Simulation summary

| crystal | space group | method | remark | result | experimental value |
|---|---|---|---|---|---|
| K2BeSiO4 | I-4 | r2SCAN, of the electrons alone, at long wavelengths | - | refractive index 1.627; birefringence δ 0.007 | - |
| PbHfO3 | R3c | GGA-PBEsol | - | atomic volume 14.0 Å³ per atom | PbHfO3 (Pbam): volume = 13.97 Å³/atom (diffraction) |
| C15 SrPd2 | - | r2SCAN meta-GGA | - | solar absorptance of a flat surface 45 %; LSPR quality factor −ε′/ε″ (λ = 633 nm) 0.04; optical reflectivity at a wavelength of 633 nm 57 %; T_vis (daylight, 10 nm thick film) 25 %; difference in %R between polarizations (λ = 633 nm) 0 points; ratio of the second-largest to the largest principal plasma energy 1 | - |
| Cs2ZrSeCl4 | P4/mmm | r2SCAN meta-GGA | without LO-TO splitting | ω_max(Γ) 282 cm⁻¹ | - |
| Ra7BaPt | I4mm | r2SCAN meta-GGA | - | volumetric mass density 5.38 g/cm^3; energy above the convex hull of competing phases 6 meV/atom; cohesive energy 2.24 eV per atom; N(E_F) 0.53 per eV per atom | - |
| SrSn2Bi | P4/mmm | GGA-PBE | - | volumetric mass density 7.27 g/cm^3; energy above the convex hull of competing phases 28 meV/atom; cohesive energy 3.02 eV per atom; N(E_F) 0.73 per eV per atom | - |
| KGe2SbTe4 | R-3m | HSE06 hybrid DFT | - | theoretical smallest valence-to-conduction band separation at the same k-point 1.24 eV | - |
| RbGa3 | I-4m2 | r2SCAN meta-GGA | - | magnetic moment per atom 0.00 μB per atom | - |